First-principles data

Crystal, Symmetry, System, observed, Functional, Remark, Result
zinc aluminum selenide (ZnAl₂Se₄), "R3̄m, no. 166", -, "ZnAl2Se4 (I-4): band gap 3.52 eV (13 K, optical energy gap)", r2SCAN-L, -, calculated lowest direct bandgap 1.526 eV
Sr2FeIr4Ge3, P-4m2, -1.5% uniaxial strain along [110], -, DFT-PBEsol, -, D(E) averaged from about 0.2 eV below to about 0.2 eV above EF 0.591 states/eV per atom; spin polarization around the Fermi energy -33.61 %; maximum site-projected spin moment 2.750 μB; ΔE vs. the undeformed cell 2.011 meV atom⁻¹; stress along the uniaxial loading direction (positive for tension) -2.353 GPa
Ti₂NbN₃, "Immm, no. 71", -3% biaxial strain in the (010) plane, -, DFT-r2SCAN, -, volume per atom 9 Å3/atom
fluorine (F), "I4/m, no. 87", -, -, vdW-DF-cx, doubtful, hole conductivity effective mass (directional harmonic mean) 6.438 m0
Cu₂HgPbS₃Se, "Cc, no. 9", -, -, DFT-PBEsol, -, D(E) averaged from about 0.4 eV below to about 0.4 eV above EF 0.399 states/eV per atom; configurational energy (Cm ordering taken as zero) 1.356 meV atom⁻¹
Ti2W7, P-3m1, +2.4% uniaxial strain along [1-100], -, EAM (force field), -, ΔE vs. the undeformed cell 9.061 meV atom⁻¹; stress along the uniaxial loading direction (positive for tension) 7.305 GPa
Au3Pd, I4/mmm, on the lattice of Au3Cu, -, DFT-r2SCAN, -, "stiffness matrix element C33 232.6 GPa; stiffness matrix element C44 56.17 GPa; Poisson's ratio (Voigt–Reuss–Hill average) 0.412; speed of sound (longitudinal, polycrystalline) 3.763 km/s; isotropic aggregate VS 1.458 km/s; Debye temperature derived from elastic moduli 194.7 K"
Al₅PSb₄, "I4̄, no. 82", at 4.5 GPa, -, DFT-PBEsol, doubtful, me* 0.31 m0
BaSr₅O₆, "C2/m, no. 12", -, -, rigid-ion Morse (force field), -, "VRH shear modulus G 38.73 GPa; Young's modulus (Voigt–Reuss–Hill average) 98.47 GPa; Poisson's ratio (Voigt–Reuss–Hill average) 0.271; speed of sound (longitudinal, polycrystalline) 4.839 km/s; isotropic aggregate VS 2.711 km/s; Debye temperature derived from elastic moduli 345.1 K"
Hg3Sn2Se2Te3, C2/m, -, -, MACE-MPA-0 (machine-learned potential), -, formation energy per atom -0.2 eV atom⁻¹
LiMgCu12Al2, Imm2, -1.6% biaxial strain in the (010) plane, -, DFT-PBEsol, -, volume per atom 12 Å3/atom
FeNiPt2, P-1, -, -, EAM (force field), without LO-TO splitting, highest-frequency Γ mode without LO–TO splitting 261 cm^-1